Calculated properties

Task: estimate the PET-OMAD-S (machine-learned potential) result for MoAs2 (C2/m) (at 5 GPa).
Answer: volume per atom 16 Å^3/atom
In experiments on MoAs2 (C2) at ambient pressure, the volume is 16.77 Å³/atom (diffraction).

Task: estimate the r²SCAN+SOC result for CuScMg2 (I4/mmm).
Answer: volume per atom 20 Å^3/atom